Simulation summary

Compound & Space group & System & Theory & Remark & Result & measured \\
\hline
wurtzite GaN & P63mc & +2% biaxial strain in the (0001) plane & HSE06+D3(BJ) & - & computed band gap 2.71 eV & unstrained GaN (2H, P63mc): band gap = 3.39 eV (direct) \\
GaAlP₂ & P3m1 & - & GFN1-xTB (tight binding) & - & lowest optical phonon at the zone centre (negative if imaginary) 82.69 cm⁻¹ & - \\
rocksalt zirconium(III) nitride & - & uniaxial [001] strain of -0.75% & optB88-vdW & - & volume 12.2 Å³ per atom & unstrained ZrN (Fm-3m): volume = 11.99 Å³/atom (diffraction) \\
NaTaSO₂ & P4/mmm & - & MACE-MPA-0+D3(BJ) (machine-learned potential) & without LO-TO splitting & highest zone-center phonon frequency 497 cm⁻¹ & - \\